Computed values

Compound, Symmetry, System, measured, Functional, Remark, Calculated smallest direct gap [eV]
triclinic Mg2 O7 V2, P-1, -1% biaxial strain parallel to (010), -, DD-r2SCANH, -, 5.487
hexagonal Al4SiC4, -, -0.75% biaxial strain parallel to (0001), "unstrained Al4SiC4 (hexagonal wurtzite-type Al4SiC4, P63mc): smallest direct gap = 3.2 eV (phase modulated spectroscopic ellipsometry)", r²SCAN, -, 2.166
cubic Cu3 O4 P1, P-43m, -, -, HSE, doubtful, 1.983
rhombohedral Ag3 K2 Na1 Sb2, R-3m, -, -, r²SCAN, -, 1.370